Calculated properties

formula  space group  case  method  remark  result  measured
cubic Ba2AgO6I  Fm-3m, cubic  chlorine at the iodine position, 1 of 4 replaced  GGA-PBEsol  -  calculated energy of the lowest unoccupied state relative to the highest occupied state 0.000 eV  -
monoclinic indium(II) selenide  -  two-dimensional structure, 3L  PBEsol+D3(BJ)  -  calculated E_gap 1.31 eV  InSe (gamma, layered, R3m): optical gap = 1.55 eV (few layers, 4 layers, 300 K, photoluminescence)
In3GaTe2Se2  P3m1  Br substituting for Se (next to 3 Ga), 1 in 8  LDA  doubtful: it includes the strain energy of another functional's geometry  substitution energy 0.15 eV  -
monoclinic Ta4W2CN5  Pm, monoclinic  sulfur at the nitrogen position (site 5 of 5), 1 of 10 replaced  WC  doubtful: it includes the strain energy of another functional's geometry  substitution energy 3.10 eV  -
Al4Ga2Te3Se3  -  Pb substituting for Ga (next to 1 Al and 3 Se) in a sheet, 25% Pb  HSE  -  calculated largest E_g near the Fermi energy 0.711 eV; calculated energy of the lowest unoccupied state relative to the highest occupied state 0.575 eV; highest spin magnetic moment among all atomic sites 0.202 μ_B  -
orthorhombic CaZnF4  Cmmm, orthorhombic  -  GGA-PBEsol  -  volume per atom 13.5 Å3/atom  CaZnF4 (I41/a): volume = 13.00 Å³/atom (diffraction)
anti-NiAs-type niobium(III) nitride  -  vanadium at the niobium position, 1 of 18 replaced  PET-OMat-S (machine-learned potential)  -  substitution energy 0.27 eV  -
BaCO3  Pnma  (001) surface, 13.3 Å film  PBE+D3(BJ)  -  ionization energy 3.99 eV  -